{"formula": "Pt₃Pd", "sg": "Cmmm, No. 65", "case": "constrained to the Pt₃Cu lattice", "xc": "r2SCAN", "electronic density of states near the Fermi level (within about 0.2 eV) [states/eV per atom]": 1.657, "average band velocity magnitude at EF [10⁵ m/s]": 3.533, "orientationally averaged unscreened plasma frequency [eV]": 8.150, "direction-averaged resistivity scaling figure of merit (ρ0λ) [10⁻¹⁶ Ω m²]": 3.982}
{"formula": "Mg₃YCu₄", "sg": "P4/mmm, No. 123", "xc": "HSE06", "electronic density of states near the Fermi level (within about 0.2 eV) [states/eV per atom]": 0.389}
{"formula": "AuInSn", "sg": "R3̄m, No. 166", "xc": "LDA", "electronic density of states near the Fermi level (within about 0.2 eV) [states/eV per atom]": 0.381}
{"formula": "Sr4NiAu", "sg": "P4/mmm", "xc": "PBEsol+SOC", "electronic density of states near the Fermi level (within about 0.2 eV) [states/eV per atom]": 0.637}
{"formula": "K₃ZnF₆", "sg": "P1̄, No. 2", "case": "(001) biaxial strain, ε = +1.5%", "xc": "r2SCAN", "remark": "doubtful: a missing or small moment may come from starting with too little spin, or none", "electronic density of states near the Fermi level (within about 0.2 eV) [states/eV per atom]": 1.008}
{"formula": "LaYCuZn", "sg": "F4̄3m, No. 216", "case": "constrained to the LaYAgZn lattice", "xc": "HSE06", "electronic density of states near the Fermi level (within about 0.2 eV) [states/eV per atom]": 0.697, "average band velocity magnitude at EF [10⁵ m/s]": 4.418}
{"formula": "TaPdGe", "sg": "P6₃mc, No. 186", "xc": "optB86b-vdW", "electronic density of states near the Fermi level (within about 0.2 eV) [states/eV per atom]": 0.688}
{"formula": "hcp aluminium", "sg": "P6₃/mmc, No. 194", "case": "[11̄00]–[0001] shear strain: +2.4%", "xc": "PBEsol", "electronic density of states near the Fermi level (within about 0.2 eV) [states/eV per atom]": 0.413, "average band velocity magnitude at EF [10⁵ m/s]": 14.74, "energy difference ΔE with respect to the unstrained lattice [meV atom⁻¹]": 1.217, "σ_shear [GPa]": 0.655}
{"formula": "Ca₂Cu₂Sn", "sg": "Cmmm, No. 65", "xc": "WC", "electronic density of states near the Fermi level (within about 0.2 eV) [states/eV per atom]": 0.485}
{"formula": "AgAlB₄", "sg": "P6/mmm, No. 191", "xc": "r2SCAN", "electronic density of states near the Fermi level (within about 0.2 eV) [states/eV per atom]": 0.138}
{"formula": "Sc₂SnP", "sg": "R3̄m, No. 166", "xc": "HISS", "electronic density of states near the Fermi level (within about 0.2 eV) [states/eV per atom]": 0.281, "average band velocity magnitude at EF [10⁵ m/s]": 6.344, "VRH shear modulus G [GPa]": 46.42, "Hill Young's modulus EH [GPa]": 117.9, "elastic stiffness coefficient c11 [GPa]": 140.8, "elastic stiffness coefficient c12 [GPa]": 46.55}
{"formula": "ZrRuGa", "sg": "P-62m", "xc": "PBEsol", "electronic density of states near the Fermi level (within about 0.2 eV) [states/eV per atom]": 0.302, "VRH shear modulus G [GPa]": 95.03, "Hill Young's modulus EH [GPa]": 243.2, "elastic stiffness coefficient c11 [GPa]": 308.4, "elastic stiffness coefficient c12 [GPa]": 125.5, "elastic stiffness coefficient c13 [GPa]": 137.9}
{"formula": "YAu2Ga3", "sg": "P6/mmm", "xc": "MS0", "electronic density of states near the Fermi level (within about 0.2 eV) [states/eV per atom]": 0.290}
{"formula": "GeSi₅C₂", "sg": "R3m, No. 160", "xc": "optPBE-vdW", "electronic density of states near the Fermi level (within about 0.2 eV) [states/eV per atom]": 0.135}
{"formula": "LuAg₂In", "sg": "Fm3̄m, No. 225", "case": "constrained to the ScAg₂In lattice", "xc": "LDA (VWN)", "electronic density of states near the Fermi level (within about 0.2 eV) [states/eV per atom]": 0.337, "average band velocity magnitude at EF [10⁵ m/s]": 7.753}
{"formula": "CaZrP₂", "sg": "R3̄m, No. 166", "xc": "r²SCAN+SOC", "electronic density of states near the Fermi level (within about 0.2 eV) [states/eV per atom]": 0.113}
{"formula": "YTaC₂", "sg": "R3̄m, No. 166", "xc": "PBEsol", "electronic density of states near the Fermi level (within about 0.2 eV) [states/eV per atom]": 0.171, "average band velocity magnitude at EF [10⁵ m/s]": 5.166, "VRH shear modulus G [GPa]": 161.8, "Hill Young's modulus EH [GPa]": 391.6, "elastic stiffness coefficient c11 [GPa]": 433.7, "elastic stiffness coefficient c12 [GPa]": 105.8}
{"formula": "TiV₂Ru", "sg": "F4̄3m, No. 216", "xc": "HSE06", "electronic density of states near the Fermi level (within about 0.2 eV) [states/eV per atom]": 0.936, "average band velocity magnitude at EF [10⁵ m/s]": 4.522}
{"formula": "NbRuIrCo", "sg": "Pmmm, No. 47", "case": "(001) biaxial strain, ε = -1.6%", "xc": "PBEsol+SOC", "electronic density of states near the Fermi level (within about 0.2 eV) [states/eV per atom]": 0.868, "average band velocity magnitude at EF [10⁵ m/s]": 3.888}
{"formula": "WCo₄Al₃", "sg": "I4/mmm, No. 139", "case": "constrained to the WRu₄Al₃ lattice", "xc": "r2SCAN", "electronic density of states near the Fermi level (within about 0.2 eV) [states/eV per atom]": 0.334, "spin polarisation near the Fermi level [%]": 51.95, "largest atomic spin magnetic moment [Bohr magnetons]": 1.009}
{"formula": "BaLiCuSi", "sg": "R3m, No. 160", "xc": "vdW-DF", "electronic density of states near the Fermi level (within about 0.2 eV) [states/eV per atom]": 0.352, "average band velocity magnitude at EF [10⁵ m/s]": 4.786}
{"formula": "tantalum diboride", "sg": "Pmmn, No. 59", "xc": "r2SCAN", "electronic density of states near the Fermi level (within about 0.2 eV) [states/eV per atom]": 0.445, "VRH shear modulus G [GPa]": 166.9, "Hill Young's modulus EH [GPa]": 411.5, "ν_VRH": 0.233, "longitudinal acoustic velocity (polycrystalline average) [km/s]": 6.693, "shear sound speed (polycrystalline) [km/s]": 3.949, "lab value": "TaB2 (P6/mmm): shear modulus 228 GPa (powder), Young's modulus 550 GPa"}
{"formula": "ZrVC", "sg": "C2/m", "case": "on the lattice of ZrTiC", "xc": "HSE06", "electronic density of states near the Fermi level (within about 0.2 eV) [states/eV per atom]": 0.473}
{"formula": "Sn4SiGe5", "sg": "R3m", "case": "at 2 GPa", "xc": "BEEF-vdW", "electronic density of states near the Fermi level (within about 0.2 eV) [states/eV per atom]": 0.099}